{"formula": "cubic GaN", "xc": "HSE06", "calculated minimum direct band gap [eV]": 3.057, "measured": "band gap 3.23 eV (zincblende, 298 K)"}
{"formula": "YScAu₄", "sg": "C2/m", "xc": "vdW-DF-cx", "formation energy per atom [eV atom⁻¹]": -0.87}
{"formula": "wurtzite CdO", "case": "Cmc21 symmetry before relaxation", "xc": "r²SCAN", "average volume per atom [Å³/atom]": 16.5, "measured": "CdO (Fm-3m): volume 12.94 Å³/atom (diffraction)"}
{"formula": "HgP2", "sg": "Pna21", "case": "+0.75% uniaxial strain along [001]", "xc": "r²SCAN", "distance from phosphorus to the furthest atom in its first coordination sphere [Å]": 2.567, "mean transverse normal strain [%]": -0.233}